Computed values

Q: What does r²SCAN+D3(BJ) give for C₆H₁₀Cl₄N₄Pt [P-1] (at 6 GPa)?
A: The V/N is 9.9 Å3/atom.
As measured, C6H10Cl4N4Pt (P-1) at ambient pressure has a volume of 12.15 Å³/atom (293 K, diffraction).

Q: What does r²SCAN+rVV10 give for CsLuCl₂Br₂ [R3m] (at 1.5 GPa) (remark: doubtful)?
A: The electron effective mass m* is 1.59 m_0.